[HSE06] Sn₃Rb₂O₇ (Pnma, No. 62): average volume per atom = 14.8 Å3/atom
[r2SCAN+rVV10] rhodium monoarsenide (Pnma, No. 62): magnetic moment per atom = 0.00 μB/atom
[strained cells' levels (r2SCAN, without spin-orbit coupling)] h-gallium(II) telluride: deformation potential constant for holes = 3.2 eV
[r2SCAN with the gap of HSE06, with independent particles] IrMg₂CuO₆ (R3, No. 146): film k at 248 nm = 0.77, film RI at 248 nm = 1.54
[HSE06] TaHo₆O₁₂ (R3̄, No. 148) (remark: 4f levels left out): theoretical Eg (direct) = 1.68 eV
[DD-r2SCANH with spin-orbit coupling] crocoite (lead chromate): theoretical band gap = 3.37 eV [measured: band gap = 2.3 eV (monazite, monoclinic P21/n, optical absorption)]
[r²SCAN] Au₂Y₅ (110) (C2/c, No. 15): γ_surf = 1.23 J/m²
[r²SCAN] Sn₃Ti₂O₁₀ (Cmmm, No. 65): modulus of elasticity in shear = 106 GPa, Young's modulus E = 274 GPa
[r2SCAN+U] calcium-ferrite-type Co₂CaO₄ (111), spin polarization neglected: γ_surf = 2.23 J/m²
[r²SCAN] NiGd₆Te₂ (P6̄2m, No. 189): modulus of elasticity in shear = 26 GPa, Young's modulus E = 67 GPa
[r²SCAN] Zr₂PbCaO₆ (011) (Pmc2₁, No. 26): γ_surf = 1.11 J/m²
[r2SCAN+U] GaCuNa₂O₄ (P2/m, No. 10): compression modulus = 97 GPa
[r²SCAN] Nb₄Sr₃O₁₂ (411) (Im3̄m, No. 229): γ_surf = 1.35 J/m²
[an optimally tuned hybrid (PBE-based)] wurtzite-stannite copper cadmium germanium sulfide: SR exact-exchange weight from optimal tuning = 26.0 %, second central moment of the Wannier function used in the tuning procedure = 0.63 Å²
[r²SCAN] Sn₄Cu₄Ho₃ (Immm, No. 71): formation energy = -0.56 eV per atom
[r2SCAN+rVV10] Ga₄HgAs₄Se (112̄0) (R3m, No. 160): IP = 5.33 eV